Calculated properties

With r2SCAN+U, we obtain for LuFe₂HfO₆ (space group P1) an atomic volume of 11.8 Å^3/atom.
Calculations on Ti₄IrPtB₂ (space group I4/mcm) with DFT (r2SCAN) yield an atomic volume of 13.2 Å^3/atom.
With r2SCAN+rVV10, we obtain for Na₂CuF₄ (space group P2₁/c) an atomic volume of 11.8 Å^3/atom. In the lab, it shows a volume of 12.26 Å³/atom (diffraction).
With optB88-vdW, we obtain for Zr₂SnSe₆ (space group P-31m) an atomic volume of 26.4 Å^3/atom.
With DFT (PBE), we obtain for BaFeSb₂ (space group P4/nmm) an atomic volume of 29.3 Å^3/atom.
With DFT (r2SCAN), we obtain for LiPd₂GaO₆ (space group C2/c) an atomic volume of 11.7 Å^3/atom.
Calculations on LiCo₂O₄ (space group P2/m) with DFT (r2SCAN) yield an atomic volume of 9.2 Å^3/atom.
Calculations on CsPdSn (space group I-42m) with DFT (r2SCAN) yield an atomic volume of 34.4 Å^3/atom.
With hybrid DFT (HSE06), we obtain for KY₂CuSe₄ (space group Cmcm) an atomic volume of 25.8 Å^3/atom.
With r2SCAN+U, we obtain for KCrTi₂O₆ (space group C2/m) an atomic volume of 12.5 Å^3/atom.
Calculations on BeGeF₄ (space group P2₁/m) with HSE06+D3 yield an atomic volume of 13.5 Å^3/atom.
With r2SCAN+U, we obtain for CoMnO₂ (space group P2₁/c) an atomic volume of 13.2 Å^3/atom.
With DFT (r2SCAN), we obtain for SrCaCo₂O₅ (space group Pmc2₁) an atomic volume of 12.5 Å^3/atom.
Calculations on Cs₂ClF₂ (space group I4/mcm) with DFT (r2SCAN) yield an atomic volume of 30.6 Å^3/atom.
Calculations on Cs₂LiF₃ (space group Cmcm) with r2SCAN0 yield an atomic volume of 21.2 Å^3/atom.
Calculations on SrPtSn (space group Pnma) with DFT (PBE) yield an atomic volume of 24.9 Å^3/atom. Measurements on SrPtSn (Pnma) find a volume of 23.97 Å³/atom (diffraction).
With DFT (PBE), we obtain for Pd₉In (space group Cmmm) an atomic volume of 15.8 Å^3/atom.
Calculations on KMnVO₄ (space group Cmcm) with r2SCAN+U yield an atomic volume of 13.8 Å^3/atom. Experimentally, KMnVO4 (P21/c) has a volume of 14.10 Å³/atom (293 K, diffraction).
Calculations on Tl3InAs2 (space group P-1) (no spin) with r2SCAN+rVV10 yield an atomic volume of 28.8 Å^3/atom.
Calculations on HfOF2 (space group Pnma) with r2SCANh yield an atomic volume of 12.6 Å^3/atom.
With DFT (r2SCAN), we obtain for K₂ZnSiTe₄ (space group C222) an atomic volume of 32.4 Å^3/atom.
Calculations on Y₂Th₅O₁₃ (space group P1) with DFT (r2SCAN) yield an atomic volume of 15.0 Å^3/atom.
With r2SCAN+U, we obtain for Na₃Co₅O₁₀ (space group Cm) an atomic volume of 10.5 Å^3/atom.
Calculations on FeV₂O₄ (space group I4₁/amd) with r2SCAN+U yield an atomic volume of 10.8 Å^3/atom. As measured, FeV2O4 (Fd-3m) has a volume of 10.79 Å³/atom (diffraction).
Calculations on iron(I) chloride (space group F-43m) with r2SCAN+U+rVV10 yield an atomic volume of 20.7 Å^3/atom.
With DFT (r2SCAN), we obtain for Mg₃Rh (space group P4/mmm) an atomic volume of 18.3 Å^3/atom. In the lab, Mg3Rh (P63cm) shows a volume of 18.62 Å³/atom (diffraction).
Calculations on V₄Ni₂ZnB₄ (space group Immm) with DFT (r2SCAN) yield an atomic volume of 9.7 Å^3/atom.
Calculations on Ca₅Bi₃Br (space group P6₃/mcm) with DFT (r2SCAN) yield an atomic volume of 30.3 Å^3/atom.
With DFT (r2SCAN), we obtain for BaMnCoP2 (space group P4/mmm) an atomic volume of 19.5 Å^3/atom.
With DFT (r2SCAN), we obtain for Na₂BeSnS₄ (space group I-4) an atomic volume of 22.5 Å^3/atom.
Calculations on tellurium chloropentafluoride (space group Cmcm) with r2SCAN+D4 yield an atomic volume of 18.5 Å^3/atom.
Calculations on cesium metazirconate (space group Cmcm) with r2SCAN0 yield an atomic volume of 21.5 Å^3/atom.